Compound; Symmetry; Case; Method; Remark; Result; experimental value
Pd4CuIn5; P3m1; -; PBEsol; -; D(E) averaged from about 0.2 eV below to about 0.2 eV above EF 0.425 states/eV per atom; -
DyCsS2; R-3m, no. 166; -; PBEsol; -; "D(E) averaged from about 0.2 eV below to about 0.2 eV above EF 1.489 states/eV per atom; average Fermi velocity 0.430 10⁵ m/s; spin polarisation of the electronic states near the Fermi level -100 %; highest spin magnetic moment among all atomic sites 4.820 μB"; -
Co2Ru2TiHfSc2; P4mm, no. 99; +3.38% shear strain between [001] and [110]; r²SCAN; -; "D(E) averaged from about 0.2 eV below to about 0.2 eV above EF 0.394 states/eV per atom; spin polarisation of the electronic states near the Fermi level 38.84 %; highest spin magnetic moment among all atomic sites 1.238 μB; energy relative to the unstrained structure 3.757 meV per atom; τ_shear 2.344 GPa"; -
Al2MoTi3; P4/mmm, no. 123; -; PBEsol; -; D(E) averaged from about 0.2 eV below to about 0.2 eV above EF 0.654 states/eV per atom; -
Ag7Cu2; P-31m, no. 162; -; r²SCAN; -; D(E) averaged from about 0.2 eV below to about 0.2 eV above EF 0.232 states/eV per atom; -
Ga2InPdLa; Imm2, no. 44; +4.5% biaxial strain in the (100) plane, other dimensions held; PBEsol; -; "D(E) averaged from about 0.2 eV below to about 0.2 eV above EF 0.548 states/eV per atom; energy relative to the unstrained structure 46.54 meV per atom; average in-plane stress (tensile positive) 7.108 GPa"; -
CuPd3O; Pm-3m, no. 221; -; HSE06; -; D(E) averaged from about 0.2 eV below to about 0.2 eV above EF 0.390 states/eV per atom; -
AlGaCo; P42/mmc, no. 131; -; AM05; -; D(E) averaged from about 0.2 eV below to about 0.2 eV above EF 0.505 states/eV per atom; -
post-perovskite iron(III) oxide; -; +2.4% biaxial strain in the (010) plane, other dimensions held; r²SCAN; -; "D(E) averaged from about 0.2 eV below to about 0.2 eV above EF 0.157 states/eV per atom; spin polarisation of the electronic states near the Fermi level 76.95 %; highest spin magnetic moment among all atomic sites 4.134 μB; energy relative to the unstrained structure 13.05 meV per atom; average in-plane stress (tensile positive) 9.460 GPa"; unstrained Fe2O3 (R-3c): ordered moment = 4.6 μB (for Fe)
Rh3Cr; Pm-3m, no. 221; +1.2% uniaxial strain along [111]; r²SCAN; -; "D(E) averaged from about 0.2 eV below to about 0.2 eV above EF 1.004 states/eV per atom; average Fermi velocity 5.010 10⁵ m/s; spin polarisation of the electronic states near the Fermi level 23.60 %; highest spin magnetic moment among all atomic sites 2.914 μB; energy relative to the unstrained structure 2.526 meV per atom; uniaxial normal stress (compression negative) 5.018 GPa"; -
HgCo4Sc3; R-3m, no. 166; -; r²SCAN; -; D(E) averaged from about 0.2 eV below to about 0.2 eV above EF 0.529 states/eV per atom; -
SnCo2Pt5; I4/mmm, no. 139; -; PBEsol; -; "D(E) averaged from about 0.2 eV below to about 0.2 eV above EF 0.868 states/eV per atom; spin polarisation of the electronic states near the Fermi level -48.72 %; Voigt–Reuss–Hill shear modulus 75.14 GPa; E_VRH 203.7 GPa; elastic constant C11 330.9 GPa; elastic constant C12 203.7 GPa"; -
Hf2Ge; I4/mcm, no. 140; +1.5% uniaxial strain along [001]; PBEsol; doubtful; D(E) averaged from about 0.2 eV below to about 0.2 eV above EF 0.410 states/eV per atom; -
CoTa8; I4/mmm, no. 139; -3% biaxial strain in the (001) plane, other dimensions held; HSE06; -; "D(E) averaged from about 0.2 eV below to about 0.2 eV above EF 0.601 states/eV per atom; energy relative to the unstrained structure 48.64 meV per atom; average in-plane stress (tensile positive) -16.43 GPa"; -
Pb4Sn3Si3; Imm2, no. 44; -; r²SCAN; -; D(E) averaged from about 0.2 eV below to about 0.2 eV above EF 0.172 states/eV per atom; -
IrAg2Cl6; R-3, no. 148; -; LDA; -; "D(E) averaged from about 0.2 eV below to about 0.2 eV above EF 0.843 states/eV per atom; Voigt–Reuss–Hill shear modulus 12.62 GPa; E_VRH 33.57 GPa; elastic constant C11 63.05 GPa; elastic constant C12 37.01 GPa; elastic constant C13 19.97 GPa"; -
GaCr2N; R-3m, no. 166; -; r²SCAN; -; "D(E) averaged from about 0.2 eV below to about 0.2 eV above EF 0.339 states/eV per atom; average Fermi velocity 4.091 10⁵ m/s; spin polarisation of the electronic states near the Fermi level 3.65 %; highest spin magnetic moment among all atomic sites 2.571 μB; total-energy difference E − E_P63/mmc 11.95 meV per atom"; GaCr2N (P63/mmc): ordered moment = 1.56 μB (for Cr, 6 K, neutron powder diffraction)
Al3Ru7; C2/m, no. 12; on the lattice of Ru7Ga3; PBEsol; -; D(E) averaged from about 0.2 eV below to about 0.2 eV above EF 0.791 states/eV per atom; -
Pt2Si3; P63/mmc, no. 194; +1% uniaxial strain along [11-20]; LAK; -; "D(E) averaged from about 0.2 eV below to about 0.2 eV above EF 0.247 states/eV per atom; energy relative to the unstrained structure 0.480 meV per atom; uniaxial normal stress (compression negative) 1.050 GPa"; -
Cu4PtRh3; P2/m, no. 10; at 12 GPa; LAK; -; D(E) averaged from about 0.2 eV below to about 0.2 eV above EF 0.742 states/eV per atom; -
Fe5Cr3; Cmmm, no. 65; +2% biaxial strain in the (001) plane, other dimensions held; r²SCAN; doubtful; "D(E) averaged from about 0.2 eV below to about 0.2 eV above EF 0.816 states/eV per atom; spin polarisation of the electronic states near the Fermi level -35.98 %; highest spin magnetic moment among all atomic sites 2.766 μB"; -
Ni6TiAs; P4/mmm, no. 123; on the lattice of TiNi6Sb; PBEsol; -; D(E) averaged from about 0.2 eV below to about 0.2 eV above EF 0.595 states/eV per atom; -
SnLa4Se3; I4/mmm, no. 139; -0.75% uniaxial strain along [110]; r²SCAN; -; "D(E) averaged from about 0.2 eV below to about 0.2 eV above EF 0.426 states/eV per atom; energy relative to the unstrained structure 0.425 meV per atom; uniaxial normal stress (compression negative) -0.564 GPa"; -
CdSb2; I4122, no. 98; -; LDA; -; "D(E) averaged from about 0.2 eV below to about 0.2 eV above EF 0.167 states/eV per atom; Voigt–Reuss–Hill shear modulus 15.00 GPa; E_VRH 40.05 GPa; elastic constant C11 43.45 GPa; elastic constant C12 36.39 GPa; elastic constant C13 35.96 GPa"; -